Computed values

Compound, Space group, Case, Functional, Remark, Result, experiment
Pt2AgZn, Pmmm, under +1% of biaxial strain in the (100) plane ({100} on the underlying tetragonal axes), DFT (PBEsol), -, unit cell dimension a 2.795 Å; lattice constant b 3.705 Å; c 5.815 Å, -
pyrargyrite (Ag3SbS3), -, "Si replacing Sb, 1-in-4 replacement", DFT (PBE), -, unit cell dimension a 10.89 Å; c 9.616 Å; average of the 3 shortest interatomic distances from the doping site 2.175 Å; change in cell volume per atom -0.675 %, -
tantalum oxide Ta2O5, Pmmn, -, DFT (PBEsol), -, unit cell dimension a 3.845 Å; lattice constant b 13.01 Å; c 3.863 Å; density 7.595 g/cm^3; mean NN distance 1.935 Å; closest atom–atom distance 1.903 Å, Ta2O5 (tantite): density = 8.45 g/cm³ (calculated from X-ray cell)
indium gallium aluminum arsenide In3Ga2AlAs6, P3m1, -, DFT (PBEsol), -, unit cell dimension a 4.153 Å; c 40.84 Å; density 5.229 g/cm^3; mean NN distance 2.507 Å; average distance d_avg from As to the 4 nearest atoms 2.548 Å, -
ordered AgAl0.5Ga0.5SeTe, C2, -, DFT (PBEsol), -, unit cell dimension a 8.637 Å; lattice constant b 11.54 Å; c 6.036 Å; density 5.591 g/cm^3; mean NN distance 2.526 Å; average distance d_avg from Al to the 4 nearest atoms 2.519 Å, -
CuPt-ordered InP0.5As0.5, R3m, -, DFT (PBEsol), -, unit cell dimension a 4.222 Å; c 20.70 Å, -
ordered PbZr0.5Ti0.5O3, Amm2, -, DFT (PBEsol), -, unit cell dimension a 4.015 Å; lattice constant b 7.998 Å; c 8.389 Å; density 8.006 g/cm^3; mean NN distance 2.034 Å; closest atom–atom distance 1.767 Å, -
TiMoS3Se, P3m1, "As replacing S (site 3 of 3), 1-in-12 replacement", PBE+D3(BJ), -, unit cell dimension a 3.256 Å; c 11.94 Å; average of the 3 shortest interatomic distances from the doping site 2.595 Å; change in cell volume per atom 0.009 %, -
rutile VO2, P42/mnm, -, DFT (PBEsol), -, unit cell dimension a 4.540 Å; c 2.807 Å, "a = 4.54 Å (rutile, X-ray diffraction)"
ordered WVS3.5Te0.5, P3m1, -, PBE+D3(BJ), -, unit cell dimension a 3.192 Å; c 24.01 Å, -
ordered PtS0.75Se0.75Te0.5, Pm, -, PBE+D3(BJ), -, unit cell dimension a 4.944 Å; lattice constant b 3.764 Å; c 13.01 Å, -
sodium scandium mercury antimonide NaSc3HgSb4, P-43m, -, DFT (PBE), -, unit cell dimension a 6.737 Å; density 4.591 g/cm^3; mean NN distance 2.913 Å; average distance d_avg from Sb to the 5 nearest atoms 2.920 Å, -
ordered Cd0.4Zn0.6S0.6Se0.4, Cm, -, DFT (PBE), -, unit cell dimension a 7.005 Å; lattice constant b 4.044 Å; c 16.90 Å, -
Al3InSb4, P-43m, "Ge substituting for Sb, 25% Ge", r2SCAN meta-GGA, -, unit cell dimension a 6.163 Å; average of the 4 shortest interatomic distances from the doping site 2.539 Å; change in cell volume per atom -5.146 %, -
body-centered cubic Au, -, -, DFT (PBEsol), -, unit cell dimension a 3.243 Å; density 19.17 g/cm^3; mean NN distance 2.809 Å; closest atom–atom distance 2.809 Å, "Au (fcc, Fm-3m): density = 19.28 g/cm³"
cadmoselite (CdSe), -, -, DFT (PBE), -, unit cell dimension a 4.374 Å; c 7.142 Å; density 5.371 g/cm^3; mean NN distance 2.677 Å; closest atom–atom distance 2.677 Å, "a = 6.05 Å, density = 5.66 g/cm³ (cadmoselite, wurtzite type, X-ray density)"
In2NP, R3m, -, r2SCAN meta-GGA, -, unit cell dimension a 3.841 Å; c 19.16 Å, -
FeSi-type PtGa, -, -, DFT (PBEsol), -, unit cell dimension a 4.903 Å; density 14.93 g/cm^3; mean NN distance 2.590 Å; closest atom–atom distance 2.590 Å, "a = 4.91 Å (FeSi type, X-ray diffraction)"
Ni2B, I4/mcm, -, r2SCAN meta-GGA, -, unit cell dimension a 4.927 Å; c 4.214 Å; density 8.323 g/cm^3; mean NN distance 2.111 Å; closest atom–atom distance 2.107 Å, "a = 4.992, c = 4.247 Å, density = 7.9 g/cm³ (298 K)"
rhodium oxide RhO2, P4_2/mnm, "F replacing O, F doping level: 12.5%", r2SCAN meta-GGA, -, unit cell dimension a 4.529 Å; c 3.104 Å; average of the 3 shortest interatomic distances from the doping site 2.074 Å; change in cell volume per atom 2.200 %, -
ordered In0.75Al0.25Sb0.5As0.5, C2, "Si replacing Sb, Si doping level: 25%", r2SCAN meta-GGA, -, unit cell dimension a 13.73 Å; lattice constant b 6.176 Å; c 6.170 Å; average of the 4 shortest interatomic distances from the doping site 2.565 Å; change in cell volume per atom -2.978 %, -
cubic perovskite KBiO3, -, -, DFT (PBE), -, unit cell dimension a 4.281 Å; density 6.266 g/cm^3; mean NN distance 2.318 Å; average distance d_avg from Bi to the 6 nearest atoms 2.141 Å, "a = 4.229 Å (cubic perovskite, high-pressure synthesised)"
ordered In0.75Ga0.25P0.75Sb0.25, Pmm2, "Sn replacing In (next to 2 P and 2 Sb), Sn doping level: 16.7%", DFT (PBEsol), -, unit cell dimension a 4.151 Å; lattice constant b 8.624 Å; c 5.834 Å; average of the 4 shortest interatomic distances from the doping site 2.723 Å; change in cell volume per atom 0.639 %, -
intermetallic TaRe2, I4/mmm, -, DFT (PBEsol), -, unit cell dimension a 3.148 Å; c 9.410 Å, -
zinc gallium aluminum oxide Zn3GaAlO6, R3m, -, DFT (PBEsol), -, unit cell dimension a 3.156 Å; c 41.57 Å, -
zinc vanadium fluoride ZnVF5, C2/c, -, r2SCAN meta-GGA, doubtful, unit cell dimension a 8.524 Å, -
Co4SiGe3, R3, "Fe substituting for Co (next to 6 Co, 6 Ge and 1 Si), under -1% of biaxial strain in the (0001) plane ({111} on the underlying cubic axes), 12.5% Fe", DFT (PBEsol), -, unit cell dimension a 6.351 Å; c 7.892 Å; average of the 13 shortest interatomic distances from the doping site 2.587 Å; change in cell volume per atom 0.132 %, -
tantalum niobium nitride Ta2NbN3, P-6, -, DFT (PBEsol), -, unit cell dimension a 5.187 Å; c 2.896 Å, -
Ca2ZnGeSi2, Pmm2, "Mg replacing Zn, 1-in-4 replacement", DFT (PBE), -, unit cell dimension a 4.317 Å; lattice constant b 4.324 Å; c 7.098 Å; average of the 3 shortest interatomic distances from the doping site 2.511 Å; change in cell volume per atom 2.241 %, -
MgCu4Sn, F-43m, "Li substituting for Mg, 1 in 4", DFT (PBE), -, unit cell dimension a 7.073 Å; average of the 16 shortest interatomic distances from the doping site 2.951 Å; change in cell volume per atom -0.662 %, -
ordered Sb2Se1.5Te1.5, C2/m, -, DFT (PBE), -, unit cell dimension a 20.97 Å; lattice constant b 4.200 Å; c 7.279 Å; density 5.764 g/cm^3; mean NN distance 2.914 Å; β (conventional cell) 95.96 degrees, -
SiO2, P6_322, -, DFT (PBE), -, unit cell dimension a 5.101 Å; c 8.629 Å; density 2.053 g/cm^3; mean NN distance 1.620 Å; average distance d_avg from Si to the 4 nearest atoms 1.622 Å, "a = 5.01 Å (β-tridymite (intermediate)); SiO2 (amorphous, fused quartz fiber): density = 2.2 g/cm³"